First-principles data

We ran PBE on a neutral Ga vacancy (V_Ga) in ordered CuGa₀.₅Al₀.₅O₂ [No. 164] (32 atoms/cell) and found that its net spin magnetization integrated over the cell is 3 μB and its largest on-site spin moment is 0.227 μB.
When a (001)-oriented surface of orthorhombic PtSi (d_slab = 12.0 Å) is calculated with PBEsol (remark: doubtful: it includes the strain energy of another functional's geometry), the surface energy per unit area is 1.73 J m⁻².
We ran PBEsol on substitutional N on the O site (N_O) (1-fold site) in tetragonal PbVO₃ (1/18 substitution) and found that its substitution energy is 2.48 eV.
When HfTiSi2 [Pmc21] is calculated with LDA (remark: doubtful: it includes the strain energy of another functional's geometry), the heat of formation is -0.85 eV atom⁻¹.
We ran HSE06@PBE on the (100) surface of rutile GeO2 [P42/mnm] (4.4 Å film) and found that its theoretical minimum vertical band gap is 4.563 eV. Measurements on bulk GeO2 (rutile, P42/mnm) find a band gap of 4.68 eV (10 K, optical absorption).
When Ni₆Sn₂BiSb [No. 25] is calculated with SevenNet-l3i5 (machine-learned potential), the highest Γ-point phonon frequency of the simulation cell is 276.5 cm⁻¹.
When a (112̄0)-oriented surface of ordered CdS₀.₅Se₀.₅ [No. 156] (d_slab = 6.3 Å) is calculated with PBEsol, the surface energy per unit area is 0.37 J m⁻².
We ran PBE on a 2D sheet of ordered Sc₂SeTe₀.₅S₁.₅ (remark: doubtful: it includes the strain energy of another functional's geometry) and found that its enthalpy of mixing from the two-dimensional end members Sc₂SeTe₂ and Sc₂SeS₂ of the same structure type is 4.121 meV/atom.
When a neutral Ge vacancy (V_Ge) (site 2 of 6) in Ge₃Si₂C [No. 8] (36 atoms/cell) is calculated with PBEsol (remark: doubtful: the result may have an error that comes from the set-up or the analysis), the average outward movement of the atoms coordinating the defect site is 0.401 angstrom.
We ran WC on a (110)-oriented surface of V₂N [No. 141] (d_slab = 5.6 Å) (remark: doubtful: it includes the strain energy of another functional's geometry) and found that its surface energy per unit area is 3.06 J m⁻².
We ran LDA on a film with its surfaces parallel to the (001) planes of NiO (~10 Å thick, outermost Ni replaced by Cu) and found that its net magnetic moment μ is 0.09 Bohr magnetons per atom.
We ran PET-OMat-S (machine-learned potential) on ordered MnSe₀.₅Te₀.₅ [No. 160] (remark: not the ground state) and found that its heat of formation is -0.21 eV atom⁻¹.
We ran PBEsol on neutral O in an interstitial position (Oᵢ) in Cu₃Pt [No. 221] (32 atoms/cell) and found that its greatest distance moved by any host atom is 0.175 angstrom.
When substitutional As on the Si site (As_Si) in A15 Mo₃Si [No. 223] (1/8 substitution) is calculated with LAK, the mean density of states in a window of roughly ±0.4 eV centred on E_F is 0.464 states/eV per atom.
We ran PBE on substitutional Nb on the Mo site (Nb_Mo) in Ti₂MoSi₆ [No. 21] (1/4 substitution) and found that its mean density of states in a window of roughly ±0.4 eV centred on E_F is 0.319 states/eV per atom.
When Ba₂YTi₃O₈ [No. 123] is calculated with PBEsol, the mean density of states in a window of roughly ±0.4 eV centred on E_F is 0.309 states/eV per atom.
When MgSc₆HfO₁₂ [No. 5] is calculated with HSE06, the theoretical band gap E_g is 5.38 eV.
When SnMoS4 [P-6m2] (under +2.4% of biaxial strain in the (0001) plane) is calculated with HSE06, the theoretical ε(lowest unoccupied) − ε(highest occupied) is 0.175 eV.
When a 2D sheet of MoSTe [No. 8] (layer count 2) is calculated with HSE06@PBE, the theoretical minimum vertical band gap is 1.599 eV.
When 3R-WS2 [R3m] is calculated with GLLB-SC, the theoretical band gap E_g is 1.39 eV. In the lab, WS2 (R3m) shows an optical gap of 2.07 eV (3R).
We ran PBEsol on the (100) surface of MnRuP2 [Pmn21] (4.4 Å film) (remark: doubtful) and found that its average nearest-neighbor distance is 2.215 angstrom, its separation of the film's two opposite outermost atomic planes is 3.091 angstrom and its smallest interatomic separation is 2.049 angstrom.
When a (112̄0)-oriented surface of RuPt [No. 187] (d_slab = 5.5 Å) is calculated with PBEsol, the theoretical band gap E_g is 0.00 eV.
When Hf₂Si [No. 140] is calculated with SevenNet-0 (machine-learned potential), the volume per atom is 18.8 A^3/atom.
When neutral Y on the Au site (Y_Au) in half-Heusler YAuSn (pure-element reservoirs, 24-atom supercell) is calculated with PBEsol (remark: doubtful), the formation enthalpy is 4.37 eV.
When the (100) surface of Si3CGe2 [Imm2] (3.6 Å film) is calculated with PET-MAD-S 1.6 (machine-learned potential), the surface energy per unit area is 0.98 J m⁻².
We ran r²SCAN on hexagonal WO₃ [No. 191] and found that its a-axis length is 7.381 angstrom, its c is 3.797 angstrom, its D_calc is 6.446 g/cm³, its average nearest-neighbor distance is 1.900 angstrom and its smallest interatomic separation is 1.898 angstrom. Measurements on it find a = 7.298, c = 3.899 Å (diffraction). Measurements on WO3 (P21/c) find a density of 7.16 g/cm³ (crystalline, approximate).
We ran PBE on a (001)-oriented surface of Mg₂ZnO₃ [No. 71] (d_slab = 13.6 Å) and found that its average nearest-neighbor distance is 2.077 angstrom, its separation of the film's two opposite outermost atomic planes is 12.12 angstrom and its smallest interatomic separation is 2.011 angstrom.
When the (11-20) surface of InAl3N4 [P3m1] (4.8 Å film) is calculated with HSE06@PBE, the ionization energy is 6.08 eV.
When a (110)-oriented surface of cubic AlSb (d_slab = 8.7 Å) is calculated with r²SCAN+rVV10, the electron affinity is 4.22 eV. In experiments on it, the electron affinity is 3.6 eV (single crystal, (110) face, 300 K).
When Zr substituting for Ta (3-fold site) in Ta2NbN3 [P-6] (25% Zr) is calculated with PBEsol, the mean density of states in a window of roughly ±0.4 eV centred on E_F is 0.134 states/eV per atom.
We ran rev-vdW-DF2 on a (010)-oriented surface of BaScGa₈ [No. 12] (d_slab = 4.6 Å) (remark: doubtful: it includes the strain energy of another functional's geometry) and found that its surface energy per unit area is 0.66 J m⁻².
We ran PBE on the (110) surface of γ-TiAl [P4/mmm] (12.0 Å film) and found that its work function is 4.06 eV.